In8GeSiO16 [P-1] by DFT (PBE) → electron effective mass 0.22 electron masses
fcc Pd by DFT-LDA → bulk modulus 232 GPa; vs measured: bulk modulus 181 GPa
MgZn5O6 [P3m1], -1.5% biaxial strain in the (10-10) plane by DFT (PBEsol) → lattice constant c 15.36 Å, density 5.288 g/cm³, mean distance to the nearest neighbour 1.964 Å, shortest distance from Mg to its first shell of neighbours 1.954 Å, longest distance from Mg to its first shell of neighbours 1.973 Å, strain normal to the (10-10) plane 1.692 %
Ta3NbN4O4 [Cm] by DFT-LDA (remark: doubtful) → electron effective mass 1.23 electron masses
PtPdSe4 [P2_1/c] by PBE0@PBE → computed smallest direct gap 1.940 eV
ScAlIn2O6 [R3], -4.5% uniaxial strain along [0001] by DFT (PBEsol) → electron effective mass 0.33 electron masses
Al4P3As [Amm2], -1% biaxial strain in the (001) plane by DFT (PBE) → volume 21.3 Å³ per atom
Sr2PtTeO6 [I4/m] by DFT (PBE) → lattice constant a 5.759 Å, lattice constant c 8.371 Å, density 7.104 g/cm³, mean distance to the nearest neighbour 2.187 Å